Crystal, Symmetry, System, experiment, Method, Volume per atom [Å^3/atom]
BaB2GeO6, R-3, -, -, TM, 12
PbNb2O6, C2/m, -, PbNb2O6 (R3m): volume 13.62 Å³/atom (diffraction), DFT-PBEsol, 15
RuNb3Ti, #160, -, -, MS0, 16
cassiterite (SnO2), -, (100) in-plane biaxial strain of -0.75%, unstrained SnO2 (P42/mnm): volume 11.92 Å³/atom (diffraction), HISS, 12
GaInZnTe2Se2, #5, -, -, DFT-HSE06, 29
SnGeS4, #7, -, -, PBEsol+D3(BJ), 23
Li2Ca2SbBi, P-6m2, -, -, r2SCAN+D4, 25
ScSb, #194, at 0.5 gigapascals, ScSb (Fm-3m) at ambient pressure: volume 25.05 Å³/atom (diffraction), HSEsol, 25